First-principles data

| compound | space group | system | functional | remark | result | experiment |
|---|---|---|---|---|---|---|
| H$_{4}$MnAs$_{3}$NS$_{6}$ | R3, No. 146 | - | r2SCAN | - | hole mass (harmonic mean over directions) 1.907 m_e; largest spin moment on one atom 4.441 μB | - |
| Cs$_{3}$InF$_{6}$ (cesium indium fluoride) | I4/mmm, No. 139 | - | SevenNet-l3i5+D3(BJ) (machine-learned potential) | - | formation energy -2.77 eV per atom | - |
| TaWAl10 | P312 | - | r2SCAN | - | formation energy -0.19 eV per atom | - |
| orthorhombic tridymite (silicon dioxide) | C222$_{1}$, No. 20 | - | HSE06 | - | lattice constant a 5.028 Å; lattice constant b 8.853 Å; lattice constant c 8.352 Å; density 2.147 g/cm³; mean distance to the nearest neighbour 1.606 Å | a = 5.034, b = 8.755, c = 8.212 Å (diffraction, on the paper's own axes), density = 2.26 g/cm³ (α-tridymite, natural mineral) |
| NbWS$_{4}$ (niobium tungsten sulfide) | Cm, No. 8 | - | LAK | doubtful: it includes the strain energy of another functional's geometry | formation energy -1.00 eV per atom | - |
| 1T-silicon ditelluride | P$\bar{3}$m1, No. 164 | - | rVV10 | - | density of states within about 0.2 eV of the Fermi level 0.527 states/eV per atom; mean Fermi velocity 4.980 10⁵ m/s | - |
| Ca$_{3}$Ga$_{3}$Si$_{2}$SbO$_{14}$ | P321, No. 150 | biaxially strained by +3% in the (0001) plane | PBEsol | - | volume 12.8 Å³ per atom | - |
| KIBr2 | R-3m | - | PBEsol+D3 | - | electron effective mass 0.72 electron masses | - |
| C$_{4}$H$_{12}$I$_{6}$O$_{4}$Ta$_{2}$ | P$\bar{1}$, No. 2 | - | rVV10 | without LO-TO splitting | highest zone-center phonon 3067 cm⁻¹ | - |
| SrCu$_{2}$PbSb$_{2}$ (strontium copper lead antimonide) | P$\bar{3}$m1, No. 164 | - | r2SCAN | - | formation energy -0.39 eV per atom | - |
| CdGa$_{4}$Se$_{7}$ (cadmium gallium selenide) | C2/c, No. 15 | - | r2SCAN | - | electron effective mass 0.11 electron masses | - |
| Ni10HgAu | C2/m | +6.75% shear strain between [010] and [100] | r2SCAN | - | density of states within about 0.4 eV of the Fermi level 1.042 states/eV per atom; spin polarisation near the Fermi level -68.45 %; largest spin moment on one atom 0.762 μB | - |
| InAl$_{3}$As$_{3}$Sb | Amm2, No. 38 | - | mBJ | - | hole mass (harmonic mean over directions) 0.256 m_e | - |
| RbAlAsH | P6$_{3}$mc, No. 186 | - | HSE06 | - | elastic constant C33 52.89 GPa; elastic constant C44 21.92 GPa; Poisson's ratio (Hill average) 0.227; longitudinal speed of sound in a polycrystal 4.527 km/s; transverse speed of sound in a polycrystal 2.691 km/s; elastic Debye temperature 310.5 K | - |
| Ti$_{2}$ZrTaW$_{4}$Si$_{4}$ | Amm2, No. 38 | - | PBEsol | - | elastic Debye temperature 439.6 K | - |
| Zr$_{5}$Se$_{8}$ (zirconium selenide) | R$\bar{3}$m, No. 166 | with the lattice vectors of Zr$_{5}$S$_{8}$ | r2SCAN | - | mean distance to the nearest neighbour 2.607 Å; mean distance from the Se site to its first shell of neighbours 2.642 Å | - |
| Ti3S | P6322 | - | SevenNet-0 (machine-learned potential) | doubtful: it relaxed to a cell whose proportions differ from the given one's by over 8% | lowest optical phonon at the zone centre (negative if imaginary) -32.27 cm⁻¹ | - |
| RhSn | P213 | at 4.5 GPa | HSE06 | - | theoretical band gap 0.00 eV | - |
| Zr$_{3}$Si$_{5}$C$_{6}$Ge$_{2}$ | P3m1, No. 156 | - | rev-vdW-DF2 | - | theoretical band gap 0.00 eV | - |
| Y$_{4}$Hf$_{3}$Zr$_{3}$O$_{18}$ (yttrium hafnium zirconium oxide) | Cm, No. 8 | - | r2SCAN | - | shortest distance from O to its first shell of neighbours 1.996 Å; longest distance from O to its first shell of neighbours 2.376 Å | - |
| BaMn2F6 | P-31m | spins 120° spiral | PBEsol+U | - | magnetic moment 0.00 μB per atom | - |
| ordered Cd$_{0.5}$Zn$_{0.5}$O | P3m1, No. 156 | under uniaxial strain of -1% in the [1$\bar{1}$00] direction | r2SCAN | - | mean transverse strain 0.369 % | - |
| Mo$_{4}$AlGeC$_{2}$ | P$\bar{6}$m2, No. 187 | biaxially strained by +2.4% in the (10$\bar{1}$0) plane | PET-OMat-S (machine-learned potential) | - | volume 13.8 Å³ per atom | - |
| intermetallic CrHf$_{2}$Pd | Fm$\bar{3}$m, No. 225 | - | PET-OMat-S (machine-learned potential) | - | formation energy -0.23 eV per atom | - |